Q: What does LDA give for Ni4SiGe3 [Pm]?
A: The unit-cell edge length a is 5.235 Å, the cell parameter along the b axis is 3.378 Å, the c lattice constant is 5.651 Å, the density is 7.988 g/cm3, the average nearest-neighbor distance ⟨dNN⟩ is 2.289 Å and the β (conventional cell) is 90.03 deg.

Q: What does r2SCAN give for Chevrel-phase BaMo6S8 (biaxially strained by -1% in the (0001) plane)?
A: The (0001) out-of-plane strain is 0.392 %.

Q: What does PBEsol give for trigonal InAlN2 [P3m1] (uniaxial strain ε = -1% along [0001])?
A: The volume is 12.8 Å^3/atom.

Q: What does optB88-vdW give for PbCl2-type CdF2?
A: The volume is 12.4 Å^3/atom.
Experimentally, CdF2 (Fm-3m) has a volume of 13.03 Å³/atom (diffraction).

Q: What does PBEsol give for Ga2AlN3 [P63mc] (-3% biaxial strain in the (10-10) plane)?
A: The computed smallest direct gap is 2.646 eV.
Experimentally, Ga2AlN3 (alloy, P63mc) has a band gap of 4.09 eV (film, photoluminescence peak).

Task: estimate the r2SCAN result for ZnCd3Se4 [P-43m].
Answer: G_Hill 18.29 GPa, polycrystalline Young's modulus (Hill) 49.40 GPa, c11 69.36 GPa, c12 47.86 GPa and c44 26.11 GPa

Q: What does GLLB-SC give for CdZnTe2 [R3m] (+2% biaxial strain in the (0001) plane, other dimensions held)?
A: The hole conductivity effective mass (directional harmonic mean) is 0.225 m₀.

Task: estimate the GFN1-xTB (tight binding) result for trigonal MoSeS [P-3m1] (biaxially strained by +1.6% in the (0001) plane) (remark: doubtful: it relaxed to a cell whose proportions differ from the given one's by over 8%).
Answer: hole conductivity effective mass (directional harmonic mean) 1.289 m₀, total energy per atom referenced to zero strain 5.046 meV/atom and mean biaxial stress (tension positive) 2.587 GPa

Q: What does revTPSS give for cubic PtSi [F-43m]?
A: The E_form is -0.22 eV atom⁻¹.
Measurements on PtSi (Pnma) find a formation enthalpy of -120 kJ/mol, or -0.62 eV/atom (298.15 K).

Task: estimate the r2SCAN result for trigonal TaSi4C5 [P3m1] (biaxially strained by -1.5% in the (0001) plane).
Answer: (0001) out-of-plane strain 0.548 %

Task: estimate the r2SCAN result for NiZrP2 [P4/nmm].
Answer: volume 14.5 Å^3/atom

Q: What does PET-MAD-S 1.6 (machine-learned potential) give for trigonal MgZnO2 [P3m1] (biaxially strained by +1.6% in the (0001) plane, cell otherwise fixed)?
A: The total energy per atom referenced to zero strain is 5.730 meV/atom and the mean biaxial stress (tension positive) is 4.746 GPa.

Q: What does revPBE give for MnCoTe [F-43m]?
A: The N(E) within ~0.2 eV of EF is 0.405 states/eV per atom, the ⟨vF⟩ is 4.765 10⁵ m/s, the near-EF spin polarization is 100 % and the largest local magnetic moment (spin contribution) is 3.343 μB.

Task: estimate the LDA result for tetragonal FeMn2Ni [P4/mmm] (lattice fixed to that of FePt2Ni) (remark: doubtful).
Answer: total magnetic moment per atom 1.35 μB per atom

Task: estimate the vdW-DF-cx result for trigonal ScInGeS [P3m1].
Answer: E_form -0.75 eV atom⁻¹

Task: estimate the CHGNet 0.3.0 (machine-learned potential) result for rhombohedral Pb3Ti3WO12 [R3].
Answer: bulk modulus B 36 GPa